Computed values

According to r2SCAN+rVV10, K5AuCl4 [C2/m] has a bulk modulus K of 19 GPa.
According to DFT (r2SCAN), Ti4Ga3C6 [P63/mmc] has a bulk modulus K of 205 GPa.
At the DFT (r2SCAN) level, hexagonal CaPd$_{6}$As$_{4}$ [P-6m2] shows a bulk modulus K of 132 GPa.
At the DFT (r2SCAN) level, monoclinic Ni$_{3}$Te$_{2}$ [P2$_{1}$/m] shows a bulk modulus K of 78 GPa.
According to DFT (r2SCAN), CrNbO4 [I41md] has a bulk modulus K of 225 GPa. In the lab, CrNbO4 (alloy, P42/mnm) shows a bulk modulus of 180 GPa.
According to r2SCAN+rVV10, orthorhombic Sc$_{7}$Ag$_{2}$Te$_{2}$ [Imm2] has a bulk modulus K of 75 GPa.
At the r2SCAN+rVV10 level, Y2AsO [Pmmn] shows a bulk modulus K of 94 GPa.
At the DFT (r2SCAN) level, cubic NaPd$_{3}$O$_{4}$ [Pm-3n] shows a bulk modulus K of 187 GPa.
According to DFT (r2SCAN), tetragonal LuNiBC [P4/nmm] has a bulk modulus K of 178 GPa.
At the r2SCAN+rVV10 level, orthorhombic K$_{2}$AgTaTe$_{4}$ [Fddd] shows a bulk modulus K of 19 GPa.
According to DFT (r2SCAN), tetragonal Dy$_{2}$Mn$_{3}$Si$_{5}$ [P4/mnc] has a bulk modulus K of 108 GPa.
According to r2SCAN+U, monoclinic CoSO$_{4}$·H$_{2}$O [C2/c] has a bulk modulus K of 61 GPa. In the lab, it shows a bulk modulus of 53 GPa (single crystal, 295 K, single-crystal XRD in a diamond anvil cell).
According to DFT (r2SCAN), Pt5Be3 [P4/mmm] has a bulk modulus K of 237 GPa.
According to DFT (r2SCAN), HfMnSb2 [P-3m1] has a bulk modulus K of 67 GPa.
According to DFT (r2SCAN), cubic HfMnPt$_{6}$ [Fm-3m] has a bulk modulus K of 235 GPa.
At the DFT (r2SCAN) level, orthorhombic Ba$_{3}$In$_{2}$Sn$_{2}$ [Immm] shows a bulk modulus K of 32 GPa.